We ran r²SCAN+rVV10 on Bi5S7 [C2/m] and found that its heat of formation is -0.37 eV/atom.

We ran r²SCAN+U on monoclinic Ti2Si2O7 [C2/m] and found that its heat of formation is -3.15 eV/atom.

When orthorhombic RbGd2AgS4 [Cmcm] is calculated with r²SCAN+rVV10, the heat of formation is -1.84 eV/atom.

We ran rev-vdW-DF2 on 2H-tantalum(IV) sulfide and found that its heat of formation is -1.12 eV/atom. When it is measured, the formation enthalpy is -354 kJ/mol (powder, Kubaschewski's thermochemical tables).

When low-temperature Mn4Al11 (treated as non-magnetic) is calculated with r²SCAN, the heat of formation is -0.17 eV/atom. Measurements on Mn4Al11 (P-1) find a formation enthalpy of -318.1 kJ/mol.

We ran HSEsol on tetragonal SrMg3Zn12Te16 [I-4m2] and found that its heat of formation is -0.69 eV/atom.

We ran r²SCAN+rVV10 on monoclinic KTlCO3 [C2/c] and found that its heat of formation is -1.59 eV/atom.

When MgSb4Te7 [P-3m1] is calculated with vdW-DF3-opt2, the heat of formation is -0.23 eV/atom.

When Mo4N3 [Imm2] is calculated with PBEsol, the heat of formation is -0.55 eV/atom.

When tetragonal LiScSb [P4/nmm] is calculated with r²SCAN+rVV10, the heat of formation is -0.70 eV/atom.

We ran PBEsol on cubic Zn26GaS27 [F-43m] and found that its heat of formation is -0.79 eV/atom.

We ran r²SCAN on Hf7N8 [P-1] and found that its heat of formation is -1.91 eV/atom.